Computed values

We ran DFT (PBEsol) on VMnAsSb in P3m1, trigonal (at p = 6 GPa) and found that its calculated energy gap is 0.0 eV.

We ran TPSS on MoTi3Si4 in Pmmm, orthorhombic and found that its calculated energy gap is 0.0 eV.

When ordered Ga0.4Al0.6P0.8As0.2 in R3m, rhombohedral is calculated with B3LYP, the calculated energy gap is 2.7 eV.

When GaTe0.5Se0.5 (alloy, monoclinic, C2/m) is measured, the band gap is 1.8 eV (nanostructure, photoluminescence). When ordered GaTe0.5Se0.5 in P-6m2, hexagonal is calculated with r²SCAN+rVV10, the calculated energy gap is 0.5 eV.

When Pb3Hg3Se2Te4 in P3m1 is calculated with PBE+D3(BJ), the calculated energy gap is 0.3 eV.

When CuGeSb2Te5 in P3m1, trigonal (uniaxial strain ∥ [1-100]: -1.5%) is calculated with vdW-DF-C09, the calculated energy gap is 0.0 eV.

When TiAlSnLaO6 in F-43m, cubic (ε = +2% along [111], all other strain components zero) is calculated with DFT (PBEsol), the calculated energy gap is 1.7 eV.

We ran HSE03 on ordered InSe0.25S0.75 in Pm, monoclinic (+1.2% [001]/[010] shear strain) (remark: doubtful: the k-points may have missed a band edge, or a crossing of bands) and found that its calculated energy gap is 1.4 eV.

When Ag4Cu5Sn2Sb in Cm is calculated with DFT (PBEsol), the calculated energy gap is 0.0 eV.

We ran DFT (PBE) on Ni2PtFe in Pmma, orthorhombic and found that its calculated energy gap is 0.0 eV.

We ran HSE06 hybrid DFT on a two-dimensional structure of ordered MoS1.5Te0.25Se0.25 and found that its calculated energy gap is 2.1 eV.

When Zr2SiPb in Pmn2_1, orthorhombic (uniaxial strain ∥ [010]: -3%) is calculated with HSE06 hybrid DFT (remark: doubtful: the step to a band edge, which was taken from another method's bands, may not hold here), the calculated energy gap is 0.0 eV.

We ran optB88-vdW on BiVO4 in Cmmm and found that its calculated energy gap is 0.0 eV.

We ran DFT-LDA on CdCaGeP2 in P6_3mc, hexagonal and found that its calculated energy gap is 0.0 eV.

When MgHfO3 in R32 is calculated with PBE0@PBE, the calculated energy gap is 7.3 eV.

We ran HSE06@PBE on Sn2GeSi3N8 in Pm (+1% biaxial strain in the (001) plane, other dimensions held) and found that its calculated energy gap is 3.2 eV.

We ran TPSS on calcite-type aluminum orthoborate in R-3c, rhombohedral and found that its calculated energy gap is 6.1 eV.

We ran r²SCAN0 on Zr3TiS8 in Pmm2 and found that its calculated energy gap is 2.7 eV.

We ran rSCAN on a two-dimensional structure of ordered W0.5Mo0.5Se0.5STe0.5 (uniaxial strain of -0.8% parallel to the shortest primitive vector) and found that its calculated energy gap is 1.6 eV.

When ordered Mg0.25Cd0.75S0.5Se0.5 in Cm, monoclinic (-3% biaxial (001) strain at constant perpendicular cell length) is calculated with r2SCAN meta-GGA, the calculated energy gap is 1.6 eV.

We ran HSEsol on Sn5CdS6 in Pm, monoclinic (under biaxial strain of -0.75% in the (010) plane) and found that its calculated energy gap is 1.0 eV.

In the lab, Ba2BiTaO6 (R-3) shows a band gap of 3.2 eV (film, 40 nm, optical absorption). When Ba2BiTaO6 in Amm2 (started as Amm2) is calculated with HSE06@PBE, the calculated energy gap is 1.4 eV.

When InCu2Ag3 in P-6m2, hexagonal (under biaxial strain of +1.5% in the (0001) plane) is calculated with PW91, the calculated energy gap is 0.0 eV.

We ran r2SCAN meta-GGA on ordered Hf0.25Ti0.75Si in Pm, monoclinic (Pm configuration, 40% heteroatomic pairs) and found that its calculated energy gap is 0.0 eV.

When ordered Sn0.2Si0.8C in P3m1, trigonal (+1.6% biaxial (0001) strain at constant perpendicular cell length) is calculated with GW (G0W0@PBE), the calculated energy gap is 1.4 eV.

We ran GFN1-xTB (tight binding) on Si5GeN8 in Pm (-3% uniaxial strain along [100]) and found that its calculated energy gap is 4.0 eV.

Experiment gives unstrained LaBr3 (P63/m) an optical gap of 5.4 eV (10 K, synchrotron luminescence excitation spectra). We ran HSE06 hybrid DFT on hexagonal lanthanum bromide (under biaxial strain of +2.4% in the (0001) plane) and found that its calculated energy gap is 4.4 eV.

When Sn2Si5Ge7 in Imm2, orthorhombic (Imm2 configuration, 48% heteroatomic pairs) is calculated with B3LYP, the calculated energy gap is 1.4 eV.

We ran PBE0 on Ga3ScO6 in R3, rhombohedral and found that its calculated energy gap is 5.8 eV.

When CoMnV2As2 in R3m, rhombohedral (-4.5% biaxial (11-20) strain at constant perpendicular cell length) is calculated with HSEsol, the calculated energy gap is 1.0 eV.

We ran r²SCANh on Ge2CO2 in I-4m2, tetragonal and found that its calculated energy gap is 2.7 eV.

Experimentally, unstrained Al2SiO5 (kyanite, P-1) has a band gap of 9.4 eV (300 K, normal-incidence specular reflectance). We ran HSE06@PBE on kyanite (Al2SiO5) in P-1, triclinic (uniaxial strain ∥ [001]: +3%) and found that its calculated energy gap is 7.5 eV.